Calculated properties

Within r2SCAN+SOC, hole carriers in cubic ordered Ga0.75Al0.25Sb (space group P-43m, No. 215) (remark: The undoped crystal's own electrons and holes change the coefficient by 10 μV/K or more up to 10¹⁸ per cm³ at 600 K and up to 10¹⁹ at 900 K, and the second set's often at heavier doping and lower temperature too. Those values, of which some even have their sign reversed, hang on the gap, and on giving electrons and holes the same relaxation time. r2SCAN usually makes a gap too narrow. HSE06 gives these bands a gap of 0.83 eV) is found to have a highest power factor over relaxation time (300 K) of 4.4 ×10¹⁰ W/(m K² s), a highest power factor over relaxation time (600 K) of 15 ×10¹⁰ W/(m K² s) and a highest power factor over relaxation time (900 K) of 33 ×10¹⁰ W/(m K² s).

Within r2SCAN+SOC, hexagonal Ti2Sn (space group P6_3/mmc, No. 194) (remark: The undoped crystal's own electrons and holes change the coefficient by 10 μV/K or more up to 10²¹ per cm³ at 300 K, up to 10²¹ at 600 K and up to 10²¹ at 900 K, and the second set's often at heavier doping and lower temperature too. Those values hang on the overlap, and on giving electrons and holes the same relaxation time. HSE06 gives these bands no gap) is found to have a undoped Seebeck coefficient (a, 300 K) of 16 μV/K, a undoped Seebeck coefficient (a, 600 K) of 0 μV/K, a undoped Seebeck coefficient (a, 900 K) of -6 μV/K, a undoped Seebeck coefficient (c, 300 K) of 17 μV/K, a undoped Seebeck coefficient (c, 600 K) of 13 μV/K and a undoped Seebeck coefficient (c, 900 K) of 17 μV/K.

Within r2SCAN, monoclinic Sr3La(CN2)2F5 (space group Cm, No. 8) is found to have a refractive indices for light polarised (at θ = 75° from z and φ = 180° from x) of 1.659, a refractive indices for light polarised (at θ = 15° from z and φ = 0° from x) of 1.719 and a refractive indices for light polarised (along b) of 1.864.

Within HSE06, tetragonal Ag2(NH3)4SO4 (space group P-42_1c, No. 114) is found to have an electronic permittivity of 2.69, a refractive index of 1.64, a birefringence of 0.102, a reflectance below the gap of 0.059 and an electronic polarisability of 18.8 Å³ per formula unit. In the lab, it shows a refractive index of 1.6899 (single crystal, along c, 293 K).

Within r2SCAN+rVV10, RbPb2Br5 (space group I4/mcm) is found to have a volume of 32 Å³ per atom. In experiments on it, the volume is 32.05 Å³/atom (diffraction).

orthorhombic RhSn2 (space group Cmce, No. 64) (at a temperature of 300 K) was studied in r2SCAN (remark: metallic, and in good metals electrons carry most of the heat; the lattice part leaves out scattering by electrons, so may be too high), where its lattice thermal conductivity equals 3.8 W/(m K), its isotopically pure lattice thermal conductivity equals 3.8 W/(m K), its lattice thermal conductivity in 100 nm grains equals 2.6 W/(m K), its lattice thermal diffusivity equals 1.9 mm²/s, its isochoric heat capacity equals 1.95 MJ/(m³ K) and its heat capacity weighted anharmonic linewidth percent of frequency equals 1.7.

cubic MnRh2Se4 (space group Fd-3m, No. 227) was studied in r2SCAN, where its mean phonon frequency (Mn) equals 166 cm-1, its mean phonon frequency (Rh) equals 189 cm-1 and its mean phonon frequency (Se) equals 174 cm-1.

Within r2SCAN, KNdPdO3 (space group C2/m) is found to have a rms displacement along one axis (Nd, 0 K) of 3.3 pm and a rms displacement along one axis (Nd, 300 K) of 7.6 pm.

Within r2SCAN, hexagonal Na6ZnS4 (space group P6_3mc, No. 186) is found to have a mean on site force constant (Na) of 39 N/m, a mean on site force constant (Zn) of 108 N/m and a mean on site force constant (S) of 86 N/m.

Within r2SCAN+rVV10, tetragonal Cd4TeSe2S (space group I-42m, No. 121) (remark: without LO-TO splitting) is found to have a highest zone-center phonon frequency of 269 cm⁻¹.

orthorhombic Ca2ZnSb2 (space group Ibam, No. 72) (at a temperature of 300 K) was studied in r2SCAN+rVV10, where its lattice thermal conductivity within one 100 nm grain (a) equals 1.2 W/(m K), its lattice thermal conductivity within one 100 nm grain (b) equals 1.0 W/(m K) and its lattice thermal conductivity within one 100 nm grain (c) equals 1.5 W/(m K).

Within r2SCAN, Th3P4-type Hf3N4 is found to have a largest shear thickness coupling k2 of 3.0 %, a largest clamped film e31f of 1.32 C/m² and a largest harvesting figure of 4.8 GPa.

Within r2SCAN+rVV10, monoclinic FeNbS5 (space group P2_1/m, No. 11) (at a temperature of 300 K) is found to have a frequency below which heat is carried (50%) of 54 cm-1 and a frequency below which heat is carried (90%) of 164 cm-1.

triclinic ZnInAlTeSe3 (space group P1, No. 1) was studied in r2SCAN+rVV10, where its mean on site force constant (Zn) equals 89 N/m, its mean on site force constant (In) equals 139 N/m, its mean on site force constant (Al) equals 160 N/m, its mean on site force constant (Te) equals 123 N/m and its mean on site force constant (Se) equals 123 N/m.

monoclinic Zn4SiS6 (space group Cc, No. 9) was studied in HSE06, where its electronic permittivity equals 5.36, its refractive index equals 2.32, its birefringence equals 0.023, its reflectance below the gap equals 0.157 and its electronic polarisability equals 30.7 Å³ per formula unit.

tetragonal SrNiSn3 (space group I4mm, No. 107) was studied in r2SCAN, where its highest phonon energy equals 28 meV.